Simulation summary

crystal	symmetry	case	method	volume per atom [Å3/atom]	experiment
AlGaIn2N4	#156	biaxial ε∥ = +0.8%, (0001) plane	MACE-MPA-0 (machine-learned potential)	13.7	-
Ba3HfO9Pb2	#123	-	PBE	15.9	-
AlBiSb2Te6	#160	biaxial ε∥ = +2.4%, (0001) plane	r2SCAN+D3(BJ)	32.5	-
Cu4KSe3	#123	-	PBEsol	18.8	-
β1-NiZn	-	-	PBE	12.1	volume = 12.19 Å³/atom (diffraction)
PtS4Zr	#10	-4.5% strain applied along the [010] axis	PBE+D3(BJ)	19.3	-
PdSi4TiZr2	#6	biaxial ε∥ = -2.4%, (010) plane	PBEsol	15.7	-
CsO6Os2	#227	biaxial ε∥ = -1.5%, (001) plane	PET-OMAD-S (machine-learned potential)	14.2	-
BaO6SrTi2	#99	-1.6% strain applied along the [110] axis	PET-MAD-S 1.6+D3(BJ) (machine-learned potential)	12.2	-
HfO5W	#6	+2.4% strain applied along the [001] axis	PBEsol	13.8	-
Al	-	-	LDA	15.8	volume = 16.41 Å³/atom (diffraction)
Na4NiO3	#9	-	PBE+U	14.9	-